LaPtSi (I4_1md, #109) (biaxial ε∥ = -1.5%, (001) plane) was studied in DFT (PBEsol), where its mean density of states in a window of roughly ±0.2 eV centred on EF equals 0.630 states/eV per atom and its ⟨σ∥⟩ (tension positive) equals -2.337 GPa. Within SCAN+rVV10, ThSi2-type YSi2 (I41/amd) (+3% biaxial strain in the (110) plane) is found to have a V/N of 19.8 Å^3/atom. In the lab, unstrained YSi2 (P6/mmm) shows a volume of 17.53 Å³/atom (diffraction). Within DFT (r2SCAN), Ga3B2Sb5 (Imm2, #44) (remark: without LO-TO splitting) is found to have an ω_max(Γ) of 536 cm^-1. Within DFT (r2SCAN), NbCo5 (Cmmm, #65) is found to have a lattice constant a of 3.564 Å, a b lattice parameter of 11.02 Å, a unit-cell edge length c of 3.575 Å, a ρ of 9.166 g/cm^3, an average distance from each atom to its closest neighbor of 2.459 Å and an average nearest-neighbor distance around Nb (CN = 12) of 2.595 Å. Within HISS, ScAg2In4 (P4/mmm, #123) is found to have a calculated band gap of 0.00 eV. TiSi4C5 (Imm2) was studied in DFT (PBEsol), where its me* equals 0.38 m_0. Within DFT (r2SCAN), In2Au4AsBi (I4/mmm) is found to have a bulk modulus K of 81 GPa. Within r2SCAN+rVV10, stannite CZGeSe (remark: doubtful: the gap is so narrow that the bands may be crossed or inverted) is found to have a calculated band gap of 0.07 eV. In experiments on Cu2ZnGeSe4 (tetragonal), the band gap is 1.63 eV. Within B1WC, In3AlAs3Sb (Pm, #6) is found to have a calculated minimum direct band gap of 0.284 eV. Within DFT (PBEsol), W2Ru3Al3 (Amm2, #38) (remark: doubtful) is found to have a λ of 0.359 and a mean free path of electrons at room temperature of 3.437 nm. In3Al2N5 (I-4m2, #119) was studied in DFT (r2SCAN), where its V/N equals 13.3 Å^3/atom. Within PET-MAD-S 1.6+D3(BJ) (machine-learned potential), RbCs4AuP2 (R-3m) is found to have a V/N of 36.1 Å^3/atom. Hg5SSe2Te2 (R3m, #160) was studied in DFT (PBEsol), where its V/N equals 30.3 Å^3/atom. Within MS-B86bl, BaAu2 (P6/mmm) is found to have a calculated band gap of 0.00 eV. La6BiPSe4 (C2/m, #12) was studied in OFR2, where its mean density of states in a window of roughly ±0.4 eV centred on EF equals 0.515 states/eV per atom. Within WC, In3PAsBi (Imm2) (on the lattice of In3PAsSb) is found to have a calculated band gap of 0.00 eV. Within DFT (r2SCAN), MgNi2Ga (P4/mmm, #123) (remark: without LO-TO splitting) is found to have an ω_max(Γ) of 352 cm^-1. Within HSE12s+SOC, ZnAl2B6 (P6/mmm, #191) is found to have a calculated band gap of 0.00 eV. MgSc2SeSTe2 (P1, #1) was studied in DFT (LDA), where its formation energy from the elements equals -1.18 eV/atom. Sc2Se3 (Pnma) was studied in DFT (PBEsol), where its V/N equals 20.4 Å^3/atom. Within revTPSS, PbS (R3m) is found to have a V/N of 31.5 Å^3/atom. When PbS (Fm-3m) is measured, the volume is 26.06 Å³/atom (250 K, diffraction). Cs4H3Br (Pmmm, #47) was studied in DFT (LDA), where its formation energy from the elements equals -0.69 eV/atom. NbV3Ni2 (Fmm2, #42) (using the Ta3NbNi2 cell parameters) was studied in hybrid DFT (HSE06) (remark: without LO-TO splitting), where its ω_max(Γ) equals 300 cm^-1. K3NaMoWO8 (P3m1) (-0.5% uniaxial strain along [11-20]) was studied in HSE06+BSE, where its Eb (lowest direct exciton) equals 3.214 eV, its first bright exciton energy EX equals 4.160 eV and its index of refraction n at a wavelength of 589 nm accounting for electron-hole attraction equals 1.732. Within DFT (r2SCAN), zircon-type bismuth orthovanadate (under uniaxial strain of +1.6% in the [100] direction) (remark: without LO-TO splitting) is found to have an ω_max(Γ) of 871 cm^-1. In the lab, unstrained BiVO4 (I41/amd) shows a highest zone-centre phonon of 858 cm⁻¹ (Raman). Within DFT (r2SCAN), geikielite (MgTiO3) (R-3) is found to have a formation energy from the elements of -3.24 eV/atom. In experiments on it, the formation enthalpy is -1573 kJ/mol, or -3.2601 eV/atom (geikielite, rhombohedral, 298 K). Within PBEsol+D3(BJ), Ga5P3Sb2 (R3m, #160) (biaxial ε∥ = +2%, (11-20) plane) is found to have a calculated band gap of 0.00 eV. Within DFT (LDA), Hf4RhZn (P4/mmm, #123) is found to have a mean density of states in a window of roughly ±0.4 eV centred on EF of 0.666 states/eV per atom. AgCNS (C2/c) was studied in DFT (r2SCAN) (remark: doubtful: it relaxed to a cell whose proportions differ from the given one's by over 8%), where its V/N equals 17.9 Å^3/atom. Experimentally, it has a volume of 18.00 Å³/atom (293 K, diffraction). A15 Nb3Si was studied in PET-OMAD-S (machine-learned potential), where its V/N equals 16.2 Å^3/atom. Experimentally, Nb3Si (Pm-3m) has a volume of 18.79 Å³/atom (diffraction). Rb2Li2TeSe (Imma, #74) (under uniaxial strain of -1% in the [001] direction) was studied in mBEEF, where its calculated minimum direct band gap equals 3.183 eV. Within DFT (r2SCAN), Mg4S3Te (Cm, #8) is found to have a me* of 0.28 m_0.